- fluorite-type LuH2 (Fm-3m): r²SCAN mass per unit volume 9.447 g/cc, average nearest-neighbor distance 2.162 Å, a-axis lattice constant 4.993 Å, mean separation ⟨d⟩ between lutetium and its 8 closest neighbors 2.162 Å [experimental value: density = 9.22 g/cm³ (fluorite), a = 5.033 Å (cubic fluorite-type, powder)]
- F6 Li1 Rb1 Zn1 (P312, No. 149): r2SCAN+SOC formation energy -2.15 eV/atom
- Ba1 Ca1 Cs2 Se4 Zn1 (Cm, No. 8), +1% (010) biaxial strain: HSE computed minimum direct energy gap 2.561 eV
- B1 Mo2 Sn1 (P63/mmc, No. 194): SG4 formation energy -0.20 eV/atom
- Cs1 H1 Te3 (P21, No. 4): GGA-PBEsol frequency of the lowest Γ-point optical mode (negative values denote imaginary frequencies) 20.51 cm^-1
- Li2 Pb1 Pt1 Sr1 (I4mm, No. 107): HSE volume 23.2 Å3/atom
- In4PAs2Sb (Pmm2): GGA-PBEsol volume 28.9 Å3/atom
- Ag1 Cl6 Ir1 K2 (P-3m1, No. 164): Hartree-Fock volume 33.9 Å3/atom
- Cu2 Ge1 Sb2 Si1 Zr2 (P-4m2, No. 115): HSE (remark: doubtful: it includes the strain energy of another functional's geometry) formation energy -0.51 eV/atom
- Nb1 O4 Sc1 (Cmc21, No. 36), +1.6% (001) biaxial strain: PET-MAD-S 1.6 (machine-learned potential) frequency of the lowest Γ-point optical mode (negative values denote imaginary frequencies) -47.37 cm^-1
- Ni2 Si2 Zr1 (I4/mmm, No. 139), at 10 gigapascals: GGA-PBEsol N(E) within ~0.2 eV of EF 0.589 states/eV per atom
- Cd1 Cu2 Ge1 S2 Se2 (Fmm2, No. 42): r²SCAN volume 21.4 Å3/atom
- In2SbTe (P4/mmm): HSE (remark: without LO-TO splitting) maximum zone-center phonon frequency (no LO-TO splitting) 132 cm^-1
- Bi1 La1 Na2 Se4 (P2/m, No. 10): r2SCAN+SOC (remark: doubtful) me* 0.37 m_0
- ZrSHCl (R3m), +2.4% uniaxial strain along [1-100], other dimensions held: PET-OMat-S+D3(BJ) (machine-learned potential) (remark: without LO-TO splitting) maximum zone-center phonon frequency (no LO-TO splitting) 1318 cm^-1
- Ga1 Li1 Mg2 S4 (I-42m, No. 121): AM05 formation energy -1.15 eV/atom